Calculated properties

We ran PBEsol on Ga3NPAs (P3m1) and found that its lowest zone-center optical phonon frequency (negative if imaginary) is 58.06 cm^-1. When C5 Ta3 Zr2 (C2/m) (+2.25% biaxial strain in the (001) plane) is calculated with PBEsol, the V/N is 12 Å³ per atom. We ran GW (G0W0@PBE) on cubic perovskite BaTiO3 (+1.2% biaxial strain in the (001) plane) and found that its calculated minimum direct band gap is 3.083 eV. Experimentally, unstrained BaTiO3 (Pm-3m) has a band gap of 3.41 eV (thermal gap from high-temperature equilibrium conductivity (above 600 C), conductivity minimum vs PO2). We ran PBE on Cs2AgAuI3Cl3 (Amm2) (Amm2 order with 33% unlike pairs) and found that its V/N is 39 Å³ per atom. When O2 Ti1 (Pnma) (-3% biaxial strain in the (001) plane) is calculated with Buckingham (force field) (remark: doubtful: it relaxed to a cell whose proportions differ from the given one's by over 8%), the V/N is 17 Å³ per atom. In the lab, unstrained O2 Ti1 (P42/mnm) shows a volume of 10.39 Å³/atom (diffraction). We ran PET-MAD-S 1.6 (machine-learned potential) on SnS (Fm-3m) (on the lattice of PbS) and found that its Hill-averaged shear modulus GH is 25.43 GPa, its VRH Young's modulus is 62.96 GPa, its elastic stiffness constant C11 is 90.47 GPa, its elastic stiffness constant C12 is 14.88 GPa, its elastic stiffness constant C44 is 19.40 GPa and its isotropic Poisson ratio (VRH) is 0.238. In the lab, unstrained SnS (Pnma) shows a shear modulus of 14.5 GPa (ultrasonic pulse echo), a Young's modulus of 39.6 GPa (ultrasonic pulse echo) and a Poisson's ratio of 0.37 (ultrasonic pulse echo). When RbAgS (I4/mmm) is calculated with SevenNet-0+D3(BJ) (machine-learned potential), the Hill-averaged shear modulus GH is 5.93 GPa, the VRH Young's modulus is 15.11 GPa, the elastic stiffness constant C11 is 17.65 GPa, the elastic stiffness constant C12 is 10.99 GPa, the elastic stiffness constant C13 is 1.24 GPa and the elastic stiffness constant C33 is 40.27 GPa. We ran PBEsol on SrCaTi2O6 (P4mm) and found that its E_f is -3.2 eV/atom. We ran PBE on S1 Zr1 (P4/nmm) and found that its lowest zone-center optical phonon frequency (negative if imaginary) is 38.08 cm^-1. When Cd4 Se3 Te1 (Cm) is calculated with r²SCAN, the shortest Cd–X distance (X in the first shell) is 2.646 Å and the d_max from Cd to its first coordination shell is 2.826 Å. When Co3 Fe2 Ni3 (P-4m2) is calculated with MACE-MPA-0 (machine-learned potential), the V/N is 11 Å³ per atom. When Ge1 N2 O1 Si1 (Cm) (-1% uniaxial strain along [100]) is calculated with PBE, the length of lattice vector a is 5.617 Å, the b is 9.192 Å, the c-axis lattice parameter is 5.037 Å, the ρ_calc is 3.696 g/cm3, the mean nearest-neighbour distance is 1.720 Å and the shortest N–X distance (X in the first shell) is 1.725 Å. We ran PBEsol on phenacite-type Ge3N4 (started as P63) and found that its ρ_calc is 5.258 g/cm3, its mean nearest-neighbour distance is 1.836 Å, its length of lattice vector a is 8.051 Å, its c-axis lattice parameter is 3.082 Å and its shortest interatomic distance involving Ge is 1.834 Å. When Ge3N4 (P63/m) is measured, a = 8.038, c = 3.074 Å (powder). When Ge3N4 (hexagonal) is measured, the density is 5.25 g/cm³ (powder, 298 K). We ran PBE on Cr1 N2 Ti1 (P3m1) (-1.5% uniaxial strain along [0001]) and found that its length of lattice vector a is 3.240 Å, its c-axis lattice parameter is 5.034 Å, its ρ_calc is 4.641 g/cm3, its mean nearest-neighbour distance is 1.947 Å, its shortest Ti–X distance (X in the first shell) is 1.973 Å and its d_max from Ti to its first coordination shell is 1.976 Å. We ran LDA on Al1 In1 N2 (R-3m) (+1.5% uniaxial strain along [0001]) and found that its length of lattice vector a is 3.046 Å, its c-axis lattice parameter is 15.39 Å, its ρ_calc is 6.841 g/cm3, its mean nearest-neighbour distance is 2.131 Å, its shortest Al–X distance (X in the first shell) is 2.080 Å and its d_max from Al to its first coordination shell is 2.080 Å. We ran r²SCAN on Co2 Ni2 Si7 Sn1 (Fmm2) and found that its E_f is -0.3 eV/atom. We ran PBEsol on Fe2 Mg1 O4 (I41/amd) (+0.8% biaxial strain in the (100) plane) and found that its c-axis lattice parameter is 8.676 Å, its ρ_calc is 4.453 g/cm3, its mean nearest-neighbour distance is 1.987 Å, its shortest Fe–X distance (X in the first shell) is 1.988 Å, its d_max from Fe to its first coordination shell is 2.066 Å and its strain perpendicular to the (100) plane is -0.725 %. Measurements on unstrained Fe2 Mg1 O4 (spinel, Fd-3m) find a density of 4.52 g/cm³ (X-ray density). We ran PBE+D3(BJ) on TaVW2S8 (Pmm2) and found that its average DOS within approximately ±0.4 eV of the Fermi level is 0.301 states/eV per atom, its spin polarisation in the vicinity of the Fermi level is -13.10 % and its largest atomic spin magnetic moment is 0.799 Bohr magnetons. When Ca2H2ClBr (P4mm) is calculated with PBE+D2 (remark: doubtful), the harmonic mean of the directional hole effective masses is 2.066 m_0. We ran r2SCANh on O6 Pb2 Ti1 Zr1 (Amm2) and found that its calculated minimum direct band gap is 3.365 eV. We ran PBEsol on a 2D form of Mo1 Se2 (+2.25% biaxial strain in its plane) and found that its harmonic mean of the directional hole effective masses is 0.581 m_0, its strain energy is 12.99 meV/atom and its mean in-plane stress (σxx + σyy)/2 (negative in compression) is 2.971 N/m. We ran PET-OMAD-S (machine-learned potential) on PtNiTe2 (R3m) (+1.6% biaxial strain in the (0001) plane) and found that its strain energy is 5.419 meV/atom and its average in-plane stress (tensile positive) is 2.605 GPa. When Co1 Cu1 Ni1 Ti1 (P4mm) is calculated with PBEsol, the E_f is -0.1 eV/atom. When Br1 Cl1 V1 (Cm) is calculated with optB88-vdW, the largest atomic spin magnetic moment is 2.726 Bohr magnetons. We ran GFN1-xTB (tight binding) on Ge1 Sn1 (P63mc) (-1.2% biaxial strain in the (11-20) plane) and found that its lowest zone-center optical phonon frequency (negative if imaginary) is 22.69 cm^-1. We ran PBE+D3(BJ) on Se8 Sn3 Zr1 (P-3m1) (-1.5% uniaxial strain along [1-100]) and found that its length of lattice vector a is 7.565 Å, its c-axis lattice parameter is 6.020 Å, its ρ_calc is 5.950 g/cm3, its mean nearest-neighbour distance is 2.701 Å, its shortest Se–X distance (X in the first shell) is 2.691 Å and its d_max from Se to its first coordination shell is 2.742 Å. When chalcopyrite ZnSnAs2 (I-42d) (at 1.5 GPa) is calculated with revPBE (remark: without LO-TO splitting), the highest phonon wavenumber at q = 0 (without LO–TO splitting) is 245 cm^-1. We ran MACE-MPA-0 (machine-learned potential) on O6 Sc2 Sr1 Ti1 (R32) and found that its lowest zone-center optical phonon frequency (negative if imaginary) is -319.6 cm^-1. We ran AM05 on Hf1 O8 Zr3 (P-4m2) (+2.25% biaxial strain in the (100) plane, other dimensions held) and found that its calculated minimum direct band gap is 3.974 eV. We ran HSE06 on cubic perovskite CsSnBr3 and found that its calculated minimum direct band gap is 0.928 eV. We ran PW91 on Cd2 Hg1 S2 Se1 (Imm2) (on the lattice of HgZn2S2Se) and found that its electron band mass is 0.08 m_0. When Li1 Na1 O2 (P3m1) is calculated with PBEsol (remark: doubtful), the harmonic mean of the directional hole effective masses is 2.316 m_0.